First-principles data

NaSnP (11-20) surface in P6_3mc, d_slab = 7.7 Å; HSE06@PBE; calculated Eg: 1.65 eV; vs experimental value: bulk NaSnP (P63mc): optical gap 0.95 eV (from a Tauc plot for an indirect gap, at an unstated temperature, by diffuse reflectance)
Ag3Pd (111) surface in Pm-3m, d_slab = 9.4 Å; PBE (remark: doubtful); density of states within about 0.2 eV of the Fermi energy: 0.340 states/eV per atom
ilmenite-type MgSiO3 (11-20) surface, d_slab = 7.2 Å; PBE; calculated Eg: 3.35 eV; vs experimental value: bulk MgSiO3 (enstatite, Pbca): band gap 8.8 eV (300 K, normal-incidence specular reflectance)
KNaTe (001) surface in Pnma, d_slab = 18.8 Å; PBE0@PBE; conduction band minimum below the vacuum level: 1.28 eV